DFT results

hexagonal MgTi₅Ga₃ (space group P6₃/mcm) by r²SCAN -> cell volume per atom 16 Å3/atom
Ruddlesden–Popper Ca₃Mn₂O₇ (space group Cmc2₁) by r2SCAN+U -> cell volume per atom 11 Å3/atom; vs observed: volume 11.10 Å³/atom (298 K, diffraction)
B27 titanium monosilicide, without spin polarization by r²SCAN -> cell volume per atom 15 Å3/atom
rhombohedral Li₃Sc₅Se₈ (space group R-3m) by r2SCAN+rVV10 -> cell volume per atom 20 Å3/atom
Ti4ZnN2 (space group Cmcm) by r²SCAN -> cell volume per atom 12 Å3/atom
cubic SiAs₄Te₈ (space group F-43m) by r2SCAN+rVV10 -> cell volume per atom 31 Å3/atom
tetragonal BiSc₄Te₃ (space group I4/mmm) by r2SCAN+rVV10 -> cell volume per atom 26 Å3/atom
monoclinic SrCa₅O₆ (space group C2/m) by r²SCAN -> cell volume per atom 14 Å3/atom